Calculated properties

perovskite LaZrNO2, O_i⁰ defect, 40-atom host supercell | BEEF-vdW | theoretical maximum bandgap in the neighbourhood of the Fermi energy 1.854 eV | theoretical energy gap between occupied and unoccupied states 1.854 eV; vs measured: undoped LaZrNO2 (Pnma): band gap = 2.8 eV
Sn2PtS2Se4 (P3m1) | SCAN+rVV10 | theoretical maximum bandgap in the neighbourhood of the Fermi energy 0.331 eV | theoretical energy gap between occupied and unoccupied states 0.331 eV
ordered Ge1.5Si1.5N4 (Cc), Vac_N⁰ defect (site 6 of 8), 28-atom host supercell | HSE06 | theoretical maximum bandgap in the neighbourhood of the Fermi energy 1.887 eV | theoretical energy gap between occupied and unoccupied states 1.350 eV | net spin magnetisation per cell 1 μB | maximum atom-resolved spin moment 0.181 μB
post-perovskite MgGeO3 (Cmcm) | HSE06 | theoretical maximum bandgap in the neighbourhood of the Fermi energy 4.735 eV | theoretical energy gap between occupied and unoccupied states 4.735 eV; vs measured: MgGeO3 (Pbca): optical gap = 5.68 eV (polycrystal, 295 K, diffuse reflectance)
monoclinic AlNbO4 (C2/m), Ga substituting for Al, 16.7% Ga | OFR2 | theoretical maximum bandgap in the neighbourhood of the Fermi energy 3.721 eV | theoretical energy gap between occupied and unoccupied states 3.721 eV
GaAl6As6Sb (R3m), neutral Al vacancy (site 5 of 6), 42-atom cell | r2SCAN (remark: doubtful: the moment doesn't fit the electron count, so bands are partly filled on this k-mesh) | theoretical maximum bandgap in the neighbourhood of the Fermi energy 0.277 eV | theoretical energy gap between occupied and unoccupied states 0.000 eV
SrZrP2O8 (P-1), S_O defect (site 7 of 8), on 1 of 32 sublattice sites | HSE06 | theoretical maximum bandgap in the neighbourhood of the Fermi energy 4.961 eV | theoretical energy gap between occupied and unoccupied states 4.961 eV
SrZrO3 (C2/m), Vac_Zr⁰ defect, 40-atom host supercell | DSH (remark: doubtful) | theoretical maximum bandgap in the neighbourhood of the Fermi energy 2.424 eV
Y3Sc2InN6 (C2/m), Hf_Y defect (site 1 of 2), on 1 of 9 sublattice sites | r²SCAN+SOC | theoretical maximum bandgap in the neighbourhood of the Fermi energy 1.053 eV | theoretical energy gap between occupied and unoccupied states 0.000 eV
β-In2S3, Sb_S defect (site 1 of 3), on 1 of 24 sublattice sites | r²SCAN+rVV10 (remark: doubtful) | theoretical maximum bandgap in the neighbourhood of the Fermi energy 0.352 eV; vs measured: undoped In2S3 (I41/amd): band gap = 2.1 eV
La2Y2Sc2O9 (Cm) | r²SCAN+rVV10 | theoretical maximum bandgap in the neighbourhood of the Fermi energy 4.127 eV | theoretical energy gap between occupied and unoccupied states 4.127 eV
CsGaSe2 (C2/c), Vac_Ga⁰ defect, 32-atom host supercell | HSE06 | theoretical maximum bandgap in the neighbourhood of the Fermi energy 2.068 eV | net spin magnetisation per cell 1 μB | maximum atom-resolved spin moment 0.282 μB
B5N3P2 (Imm2), Vac_B⁰ defect (next to 3 N), 70-atom host supercell | HSE06 (remark: doubtful: the moment doesn't fit the electron count, so bands are partly filled on this k-mesh) | theoretical maximum bandgap in the neighbourhood of the Fermi energy 0.497 eV | theoretical energy gap between occupied and unoccupied states 0.000 eV | net spin magnetisation per cell 1.5 μB | maximum atom-resolved spin moment 0.249 μB
Cs3Li3As2 (R-3m), neutral Li vacancy, 32-atom cell | HSE06 (remark: doubtful) | theoretical maximum bandgap in the neighbourhood of the Fermi energy 0.646 eV | theoretical energy gap between occupied and unoccupied states 0.646 eV
Ag4Cl3Br (I-42m), Se substituting for Cl (site 2 of 2), 1 in 12 | HSE06 | theoretical maximum bandgap in the neighbourhood of the Fermi energy 1.771 eV | theoretical energy gap between occupied and unoccupied states 0.000 eV
Ga6Se5S, 2D sheet | HSE06 | theoretical maximum bandgap in the neighbourhood of the Fermi energy 2.942 eV | theoretical energy gap between occupied and unoccupied states 2.942 eV